Within DFT (r2SCAN), perovskite O3SrV (pressurized to 12 GPa) (remark: doubtful) is found to have a net spin moment of 0.19 μ_B/atom.
Within DFT (PBE), LaYCr2O6 (R3) (+2% uniaxial strain along [0001]) is found to have a highest spin moment of any atom of 2.630 μB, a ΔE vs. the undeformed cell of 0.307 meV/atom and an axial stress under uniaxial loading (tensile positive) of 1.123 GPa.
Within DFT (LDA), AgCoCuSn (F-43m) (remark: doubtful) is found to have a cell volume per atom of 14.4 Å^3/atom.
Experimentally, Ge (Fd-3m) has a shear modulus of 54.5 GPa (isotropic aggregate from single-crystal data), a Young's modulus of 137.1 GPa (diamond, single crystal, in the (111) plane), a C11 of 128.35 GPa (single crystal, 298 K), a C12 of 48.26 GPa and a C44 of 67 GPa (cubic, single crystal, 298 K, adiabatic). Within LAK, diamond-cubic Ge (Fd-3m) is found to have a VRH shear modulus G of 52.75 GPa, an aggregate Young's modulus Y (VRH) of 123.8 GPa, a c11 of 116.2 GPa, a c12 of 36.68 GPa and a c44 of 63.73 GPa.
Y3Sc2AlN6 (P3m1) (P3m1 order with 21% unlike pairs) was studied in PET-MAD-S 1.6 (machine-learned potential), where its cell volume per atom equals 12.5 Å^3/atom.
HfO8TiW2 (Cmmm) (-0.5% uniaxial strain parallel to [001]) was studied in DFT (r2SCAN), where its unit-cell parameter a equals 6.700 Å, its b equals 6.913 Å, its cell parameter along the c axis equals 5.872 Å, its mass density equals 8.818 g/cm³, its mean nearest-neighbor separation equals 1.991 Å and its shortest Hf nearest-neighbour distance equals 2.045 Å.
zinc-blende CdSe (F-43m) (-1% biaxial strain in the (001) plane) was studied in MACE-MPA-0 (machine-learned potential), where its ΔE vs. the undeformed cell equals 0.628 meV/atom and its half-trace of the in-plane stress tensor (compression negative) equals -0.334 GPa.
Within DFT (PBE), O2PbSeTi (P4/mmm) (remark: without LO-TO splitting) is found to have a highest phonon wavenumber at q = 0 (without LO–TO splitting) of 357 cm-1.
Pd5Ti (F-43m) was studied in PET-OMat-S (machine-learned potential) (remark: without LO-TO splitting), where its highest phonon wavenumber at q = 0 (without LO–TO splitting) equals 346 cm-1.
Ba3O2Se (P-3m1) was studied in DFT (r2SCAN), where its cell volume per atom equals 25.6 Å^3/atom.
Within DFT (r2SCAN), CoIrNi2Si8 (R-3m) (-2% uniaxial strain parallel to [0001]) (remark: doubtful: it includes the strain energy of another functional's geometry) is found to have a ΔE vs. the undeformed cell of 5.246 meV/atom.
Within DFT (PBEsol), C3NZr4 (R-3m) (under biaxial strain of -2.25% in the (0001) plane, other dimensions fixed) is found to have a mean nearest-neighbor separation of 2.267 Å, a shortest C nearest-neighbour distance of 2.248 Å and a first-shell C bond distance (max.) of 2.320 Å.
ordered Si0.5Sn0.5 (P63mc) was studied in DFT (PBEsol), where its unit-cell parameter a equals 4.224 Å, its cell parameter along the c axis equals 6.960 Å, its mass density equals 4.534 g/cm³ and its mean nearest-neighbor separation equals 2.591 Å.
In the lab, unstrained WC (P-6m2) shows a band gap of 0 eV (a metal, no gap). hexagonal WC (P-6m2) (+0.5% biaxial strain in the (0001) plane) was studied in DFT (PBE), where its computed band gap equals 0.00 eV.
As2Ga2InSb (P3m1) (+2.4% uniaxial strain parallel to [1-100]) was studied in DFT (PBEsol), where its ΔE vs. the undeformed cell equals 3.443 meV/atom and its axial stress under uniaxial loading (tensile positive) equals 1.711 GPa.
Na2Be2O3 (P21/c) (+3.38% shear strain between [001] and [010]) was studied in DFT (PBEsol) (remark: without LO-TO splitting), where its highest phonon wavenumber at q = 0 (without LO–TO splitting) equals 824 cm-1.
Within revTPSS, In2N5Sc2Y (I4mm) (remark: doubtful: it includes the strain energy of another functional's geometry) is found to have a ΔH_f of -1.02 eV per atom.
Within DFT (PBE), NbV (Cmmm) (remark: without LO-TO splitting) is found to have a highest phonon wavenumber at q = 0 (without LO–TO splitting) of 226 cm-1.
BaHScSi (P-6m2) was studied in PET-OMat-S (machine-learned potential), where its incompressibility equals 45 GPa.
Within rSCAN, Au4GaPb (R3) is found to have a density of states within about 0.2 eV of the Fermi energy of 0.344 states/eV per atom.
BaHf2O6Sr (P4/mmm) (+4.5% shear, axes [110] and [001]) was studied in DFT (r2SCAN), where its mean nearest-neighbor separation equals 2.223 Å, its shortest Hf nearest-neighbour distance equals 2.041 Å and its first-shell Hf bond distance (max.) equals 2.095 Å.
Bi2Cu3In3N2 (P4mm) was studied in DFT (PBEsol), where its density of states within about 0.2 eV of the Fermi energy equals 0.442 states/eV per atom.
cubic perovskite YAlO3 (Pm-3m) was studied in DFT (PBEsol), where its harmonic mean of the directional hole effective masses equals 0.727 m₀, its VRH shear modulus G equals 148.2 GPa, its aggregate Young's modulus Y (VRH) equals 361.9 GPa, its c11 equals 404.7 GPa and its c12 equals 122.0 GPa.
TaVCN (P4/mmm) was studied in PET-OMat-S (machine-learned potential) (remark: without LO-TO splitting), where its highest phonon wavenumber at q = 0 (without LO–TO splitting) equals 606 cm-1.
Ir2Cu (I4/mmm) was studied in MACE-MPA-0 (machine-learned potential), where its lowest ω_opt(Γ) (< 0 if imaginary) equals 123.7 cm-1.
CO5Sb2 (Imm2) was studied in PBE+D3(BJ), where its computed minimum direct energy gap equals 1.257 eV.
When BrRb (Fm-3m) is measured, the optical gap is 6.6 eV (lowest absorption peak). rock-salt BrRb (Fm-3m) was studied in PBE0, where its computed band gap equals 6.10 eV.
Experiment gives F2Fe (P42/mnm) an ordered moment of 4.05 μB (rutile, powder, for Fe, neutron diffraction). rutile F2Fe was studied in LDA+U, where its highest spin moment of any atom equals 3.692 μB.
Cu2MgSnTe4 (I-4) was studied in DFT (PBEsol), where its cell volume per atom equals 29.3 Å^3/atom.
When NSc (rock-salt, Fm-3m) at ambient pressure is measured, the smallest direct gap is 2.1 eV. Within GW (G₀W₀@PBE), NSc (P63/mmc) (pressurized to 10 GPa) is found to have a computed minimum direct energy gap of 2.034 eV.
AlCe2O6Ru (P4/mmm) was studied in DFT (PBEsol), where its spin polarisation in the vicinity of the Fermi level equals 84.79 % and its highest spin moment of any atom equals 0.754 μB.
In2NSb (P-4m2) was studied in DFT (r2SCAN), where its ΔH_f equals 0.17 eV per atom.